formula; space group; case; method; cell volume per atom [Å3/atom]; experimental value
tetragonal Au3 In4 Sn1; P4mm; -; PBE+D3(BJ); 21.9; -
Heusler Ni₂MnSn; Fm3̄m; (111)-plane biaxial strain: +1.6%; MACE-MPA-0 (machine-learned potential); 14.3; unstrained Ni2MnSn (Fm-3m): volume 13.91 Å³/atom (diffraction)
monoclinic Br1 Fe1 P1 Zn1; Pm; -; DFT (PBE); 18.7; -
CuAu-ordered Ga₂AsSb; -; -; optB88-vdW; 27.3; -
HfGeTe4; Cmc21; -0.75% biaxial strain in the (010) plane; PBE+D3(BJ); 27.8; unstrained HfGeTe4 (Cmc21): volume 29.03 Å³/atom (290 K, diffraction)
Y3ScHg4; Im-3m; -; DFT (PBE); 25.0; -
CO2; I-42d; -; revPBE+D3(BJ); 7.8; CO2 (Pa-3): volume 14.82 Å³/atom (150 K, diffraction)
HfZrN2; P-6m2; +0.75% biaxial strain in the (10-10) plane; DFT (PBEsol); 11.7; -
zinc-blende cadmium selenide; F4̄3m; -; Stillinger-Weber (force field); 27.7; CdSe (P63mc): volume 28.05 Å³/atom (diffraction)
tetragonal Al2 Ba1 O6 Zr1; P4/mmm; -; MACE-MPA-0 (machine-learned potential); 10.9; -
orthorhombic Ag2 Au1 Cu1 In12; Pmm2; pressure: 0.5 GPa; DFT (PBEsol); 23.6; -
monoclinic Ge3 S2 Sn2 Te3; Cm; -2.4% uniaxial strain parallel to [010]; PET-MAD-S 1.6 (machine-learned potential); 27.2; -
NaLi5Bi2; P3m1; -; DFT-LDA; 21.4; -
monoclinic Lu1 O8 Ta2 Y1; C2; +1% uniaxial strain parallel to [010]; MACE-MPA-0 (machine-learned potential); 12.4; -
rhombohedral C8 Si7 Sn1; R3m; -1% uniaxial strain parallel to [0001]; PET-OMAD-S+D3(BJ) (machine-learned potential); 10.7; -
rhombohedral Ga1 O3 Sc1; R32; -; DFT (r2SCAN); 10.7; -
trigonal barium iodide (BaI₂); P3̄m1; -; PET-MAD-S 1.6+D3(BJ) (machine-learned potential); 50.7; BaI2 (Pnma): volume 42.18 Å³/atom (diffraction)
TaNbN2; Cm; -; PET-OMat-S (machine-learned potential); 11.0; -
MgGeNAs; P3m1; -; DFT (PBEsol); 17.9; -
CuF2; Pbca; -0.5% uniaxial strain along [100]; LDA+U; 10.0; unstrained CuF2 (P21/c): volume 11.45 Å³/atom (diffraction)
2H-tungsten diselenide; P6₃/mmc; -; GFN1-xTB (tight binding); 18.9; volume 20.15 Å³/atom (diffraction)
Ga2PAs; P3m1; -; r2SCAN+D3(BJ); 21.4; -
monoclinic Al4 As3 P1; Pc; -; DFT (PBEsol); 22.3; -
TlInGeCl3I3; R3m; -3% biaxial strain in the (0001) plane; rev-vdW-DF2; 30.9; -
trigonal Sn1 Te4 V1; P3m1; -; PBE+D3(BJ); 27.5; -
monoclinic Co1 Fe1 Ge1 Si1; P2₁; (001)-plane biaxial strain: +1.5%; DFT (PBE); 12.0; -
HfMo2N3; C2/m; +0.8% biaxial strain in the (010) plane; PET-MAD-S 1.6 (machine-learned potential); 10.8; -
cubic lithium bismuthide; -; -; PBE+D3(BJ); 17.3; -
rhombohedral Mg1 Ni1 O2; R3̄m; -; MACE-MPA-0 (machine-learned potential); 9.7; -
rhombohedral Ga1 In4 Sb5; R3m; pressure: 6 GPa; DFT (PBE); 31.3; -
trigonal platinum disulfide (PtS₂); P3̄m1; -; PBE+D3(BJ); 17.3; volume 18.26 Å³/atom (diffraction)
tetragonal zirconium trialuminide; -; (001)-plane biaxial strain: +2%; DFT (r2SCAN); 17.8; unstrained ZrAl3 (I4/mmm): volume 17.28 Å³/atom (diffraction)